DFT results

With GGA-PBE, we obtain for CaSc$_{2}$Si$_{2}$ [P4mm] a calculated lowest direct bandgap of 0.537 eV.
Calculations on fluorite-type lead difluoride with r²SCAN (remark: without LO-TO splitting) yield a highest optical phonon frequency at Γ of 249 1/cm. In the lab, it shows a highest zone-centre phonon of 257 cm⁻¹ (300 K, Raman scattering).
With GGA-PBEsol, we obtain for Cs$_{2}$HgGeCl$_{6}$ [Amm2] (uniaxially strained by +0.75% along [001]) a cell volume per atom of 29.4 Å³ per atom.
With PBE+D3(BJ), we obtain for InB$_{3}$N$_{3}$As [Pmm2] (under an applied pressure of 2 GPa) a length of lattice vector a of 2.607 Å, a b-axis lattice constant of 6.254 Å, a length of lattice vector c of 8.059 Å, a theoretical density of 3.338 g/cm3, an average nearest-neighbor distance ⟨d$_{NN}$⟩ of 1.552 Å and a shortest center-to-vertex distance in the In coordination polyhedron of 2.210 Å.
Calculations on Li$_{4}$ScNbN$_{4}$ [P2/m] with GGA-PBEsol yield a directionally averaged hole effective mass (harmonic mean) of 0.478 m₀.
With HSE, we obtain for Ge$_{2}$SiC [P$\bar{6}$m2] (under an applied pressure of 6 GPa) a calculated VBM–CBM gap of 0.00 eV.
Calculations on a 2D form of GeSb$_{2}$SeTe$_{3}$ with HSE06@PBE yield a calculated VBM–CBM gap of 0.52 eV.
With r²SCAN, we obtain for W$_{3}$ZrSe$_{8}$ [P$\bar{6}$m2] an average DOS within approximately ±0.4 eV of the Fermi level of 0.146 states/eV per atom.
With PET-OMat-S (machine-learned potential), we obtain for CdMgTe2 [P3m1] an elastic stiffness constant C$_{44}$ of 10.89 GPa, a Poisson's ratio (Voigt–Reuss–Hill average) of 0.337, a longitudinal sound speed in the polycrystalline material of 3.355 km s⁻¹, a transverse elastic wave velocity in the polycrystal of 1.663 km s⁻¹ and a Θ$_{D}$ (elastic) of 169.2 K.
Calculations on Sr$_{3}$NbRu$_{2}$O$_{9}$ [Cmmm] ((001) biaxial strain, ε$_{∥}$ = +2%, ε$_{⊥}$ = 0) with GGA-PBE yield a net spin moment of 0.18 μB per atom.
Calculations on zinc-blende Si$_{0.5}$Ge$_{0.5}$ with r²SCAN yield a cell volume per atom of 21.3 Å³ per atom.
Calculations on rhombohedral InGaAl2O6 [R3] with MACE-MPA-0 (machine-learned potential) (remark: without LO-TO splitting) yield a highest optical phonon frequency at Γ of 672 1/cm.
Calculations on InAuB$_{2}$C$_{2}$ [P$\bar{3}$m1] (with the lattice vectors of LiAuB$_{2}$C$_{2}$) with r2SCAN+rVV10 yield an average DOS within approximately ±0.2 eV of the Fermi level of 0.174 states/eV per atom.
Calculations on hexagonal gallium mononitride (+3% isotropic strain within the (0001) plane) with GGA-PBEsol yield an E$_{strain}$ of 25.57 meV per atom and a mean in-plane stress σ$_{∥}$ (positive = tensile) of 11.45 GPa.
Calculations on Ti$_{2}$CSi [R$\bar{3}$m] (+1.5% isotropic strain within the (10$\bar{1}$0) plane) with GGA-PBE yield an average DOS within approximately ±0.2 eV of the Fermi level of 0.522 states/eV per atom, a mean Fermi velocity ⟨v$_{F}$⟩ of 3.746 10⁵ m/s, an E$_{strain}$ of 5.747 meV per atom and a mean in-plane stress σ$_{∥}$ (positive = tensile) of 4.618 GPa.
Calculations on ZrMoS$_{5}$ [Pm] with GGA-PBEsol yield an average DOS within approximately ±0.2 eV of the Fermi level of 0.383 states/eV per atom.